Calculated properties

r2SCAN predicts that Sr6CuZn (Amm2, No. 38) has a volume of 45.9 Å³ per atom.
r2SCAN+rVV10 predicts that Rb2HgGa2Cl6 (P-1, No. 2) has a volume of 33.2 Å³ per atom.
r2SCAN gives La3Sc2Ge3 (P6_3/mcm, No. 193) a volume of 26.3 Å³ per atom.
r2SCAN predicts that SrAg6F8 (R-3, No. 148) has a volume of 15.6 Å³ per atom.
r2SCAN predicts that Ba2PtIn7 (P-4m2, No. 115) has a volume of 28.6 Å³ per atom.
r2SCAN gives TiNb4Mn5 (P4/mmm, No. 123) a volume of 14.0 Å³ per atom.
r2SCAN gives NiIr (P4/mmm, No. 123) a volume of 12.5 Å³ per atom.
r2SCAN+rVV10 gives Ba(OH)2·3H2O (Pnma, No. 62) a volume of 8.8 Å³ per atom. Measurements on it find a volume of 9.28 Å³/atom (diffraction).